First-principles data

Crystal  Space group  System  Functional  Remark  Result  experiment
trigonal NbTaCSe2  #156  -  r2SCAN+D3(BJ)  -  formation energy -0.9 eV atom⁻¹  -
(001) tetragonal CdK2GeSe4 surface  #121  13.6 Å film  r²SCAN  -  surface formation energy 0.7 J/m2  -
monoclinic Hf2TiSnS8 (hafnium titanium tin sulfide)  #12  sheet, 2 layers  optB88-vdW  -  theoretical lowest direct band-gap energy E_dir 0.691 eV  -
tetragonal SrLa2Sn2 intermetallic  #127  (100)-oriented surface, 4.5 Å film  SG4  doubtful: it includes the strain energy of another functional's geometry  surface formation energy 0.9 J/m2  -
hexagonal MgAu2Ga intermetallic  #194  (10-10)-oriented surface, 11.4 Å film  r2SCAN+SOC  -  electron work function 4.2 eV  -
triclinic MgGa intermetallic  #2  -  PET-OMat-S (machine-learned potential)  -  volume per atom 20 Å³ per atom  MgGa (I41/a): volume = 19.16 Å³/atom (diffraction)
Ca3InGa  Cmcm  (001) surface, 7.9 Å film  r²SCAN  -  surface formation energy 0.7 J/m2  -
trigonal YSc3In2N6 (yttrium scandium indium nitride)  #156  neutral Y on the In site (site 1 of 2), 48-atom cell, from the pure elements  HSE  doubtful: it includes the strain energy of another functional's geometry  E_form -4.2 eV  -
Au3AgZn4  R-3m  (11-20) surface, 4.4 Å film  HSE  doubtful: it includes the strain energy of another functional's geometry  surface formation energy 0.8 J/m2  -
gamma′-Co3Ta  -  -  SCAN+rVV10  -  D(E) averaged from about 0.4 eV below to about 0.4 eV above EF 0.763 states/eV per atom  -
orthorhombic TlFeBr3 (thallium iron bromide)  #62  (001)-oriented surface, 7.5 Å film  r2SCAN+rVV10  -  maximum spin magnetic moment on a single atom 3.601 Bohr magnetons  -
monoclinic ZnRb2AsH  #11  neutral H monovacancy, 30-atom cell, from the pure elements  r²SCAN  -  E_form 1.0 eV  -